Na4OI2 (space group I4/mmm); HSE06; calculated least direct gap: 3.66 eV
TaI3Cl2 (space group P-1); HSE06; calculated least direct gap: 2.06 eV
Th2B2C3 (space group Pnnm); r2SCAN; formation energy: -0.54 eV/atom
Ar2AgBiF6 (space group Fm-3m, #225); r2SCAN; bulk modulus: 34 GPa
Zn3CoScO6 (space group R3m, #160); r2SCAN+U; density: 5.26 g/cm³; energy above competing phases: 81 meV/atom
Cs2HgSn (space group Cmcm, #63); r2SCAN; formation energy: -0.34 eV/atom
Fe2BP3O12 (space group P63/m, #176); r2SCAN+U; calculated band gap: 2.99 eV
Ba3IBr2F3 (space group P4/nmm, #129); r2SCAN; volume: 26.9 Å³/atom
MgZr3Nb6 (space group P4/mmm, #123); r2SCAN; density: 7.11 g/cm³; energy above competing phases: 56 meV/atom; cohesive energy: 5.68 eV/atom; states at Fermi level: 1.35 per eV per atom
UB4 (space group Pmmm); PBE; formation energy: -0.33 eV/atom; vs experimental value: UB4 (P4/mbm): formation enthalpy = -245.6 kJ/mol (298 K)
CsV3Sn3Sb2 (space group P3m1, #156); r2SCAN; energy above competing phases: 48 meV/atom; states at Fermi level: 0.40 per eV per atom
Cs2MgSn (space group Cmcm, #63); mBJ; calculated excess of the least direct gap over the band gap in mBJ: 0.00 eV
Li3AlO3 (space group P-31m, #162); r2SCAN; volume: 8.2 Å³/atom
LiScU2O8 (space group C2/m, #12); HSE06; calculated least direct gap: 3.59 eV
CuAuS4 (space group P21/m, #11); r2SCAN+rVV10; formation energy: -0.11 eV/atom
GdRu3C (space group Pm-3m); r2SCAN; net magnetic moment: 1.40 μB/atom
AgF4 (space group I4/mmm, #139); PBE; formation energy: -0.78 eV/atom
Ba3InN (space group Pm-3m, #221); r2SCAN+rVV10; volume: 34.4 Å³/atom
potassium orthovanadate (space group Cmc21, #36); r2SCAN; volume: 18.2 Å³/atom; vs experimental value: K3VO4 (I-42m): volume = 17.82 Å³/atom (diffraction)
PbNi3O6 (space group Cmcm); r2SCAN+rVV10; largest atomic moment: 1.56 μB; magnetisation: 0.00 T; lead of parallel spins over the best other order: -8 meV per magnetic atom
Cu5Ni2O8 (space group Immm, #71); a learned potential, which relaxed it where DFT didn't; volume, as a learned potential alone relaxes it: 11.85 Å³ per atom; formation energy, as a learned potential alone relaxes it: -0.729 eV per atom; energy above rivals, as a learned potential alone relaxes it: 126 meV per atom
Mn3Ir3Ge2B (space group P-62m, #189); r2SCAN; formation energy: -0.42 eV/atom
cubic potassium hexachlorostannate (space group Fm-3m, #225); a fit to the RPA's screening (on r2SCAN's bands); inverse range of the screening: 1.29 Å⁻¹
TiO(OH) (space group Pmn21, #31); r2SCAN+U; net magnetic moment: 0.00 μB/atom